| compound | space group | system | method | remark | result | observed |
|---|---|---|---|---|---|---|
| orthorhombic PbSi3Ge2Sn2 | Fmm2, #42 | - | PET-OMAD-S (machine-learned potential) | - | volume per atom 26.2 Å³/atom | - |
| orthorhombic Rb2Pt3S4 | Fmmm, #69 | - | PET-OMat-S (machine-learned potential) | - | formation energy per atom -0.72 eV atom⁻¹ | - |
| orthorhombic TiSi(010) surface | Cmmm, #65 | 10.3 Å film | PBE | doubtful: it includes the strain energy of another functional's geometry | surface energy σ 1.10 J/m^2 | - |
| Fe3Ni2 | - | (0001)-oriented slab, about 8 Å thick ({111} on the underlying cubic axes), with Ru for the outermost Fe | PBE | - | electron spin polarization in an energy window around E_F -45.42 %; maximum site-projected spin moment 2.761 μ_B | - |
| monoclinic CuAl3(010) surface | C2/m, #12 | 5.6 Å film | PET-OMat-S (machine-learned potential) | - | surface energy σ 0.99 J/m^2 | - |
| 3C-SiC | F-43m | - | PW91 | - | volume per atom 10.5 Å³/atom | volume = 10.35 Å³/atom (diffraction) |
| monoclinic ordered In0.75Al0.25N | Cm, #8 | O substitutional on N (site 3 of 4), 1 in 16 | optB88-vdW | - | theoretical maximum gap around the Fermi energy 0.257 eV; theoretical E_gap (HOMO-LUMO) 0.000 eV | - |
| AlBN2 | P3m1 | neutral B vacancy (site 2 of 2), under -2% of biaxial strain in the (0001) plane (on the ordered crystal's own axes), 32-atom cell | r²SCAN | - | M_tot per cell 1 μ_B; maximum site-projected spin moment 0.322 μ_B | - |
| Hf2N2ClBr | R3m | - | LDA | - | formation energy per atom -2.35 eV atom⁻¹ | - |
| tetragonal Mn2NiZn(110) surface | P4/mmm, #123 | 8.2 Å film | SevenNet-0 (machine-learned potential) | - | surface energy σ 1.45 J/m^2 | - |
| orthorhombic ordered Cd0.25Mg0.25Zn0.5O | Amm2, #38 | - | PBEsol | doubtful | static dielectric constant κ 9.7 | - |
| K2PtC2 | P-3m1 | (11-20) surface, 10.2 Å film | HSE06@PBE | - | CBM depth below vacuum 1.52 eV | - |